First-principles data

compound	symmetry	case	theory	result	expt.
rhombohedral Al₂Ga₂InP₅	R3m	at the lattice parameters of InGa₂Al₂As₅	DFT-PBE	direction-averaged hole mass mh (harmonic mean) 0.177 m_0	-
hexagonal ScN	P6₃/mmc	-	DFT (LDA)	bulk modulus B 183 GPa	ScN (Fm-3m): bulk modulus 221 GPa (powder, synchrotron XRD in a diamond anvil cell to 53.9 GPa)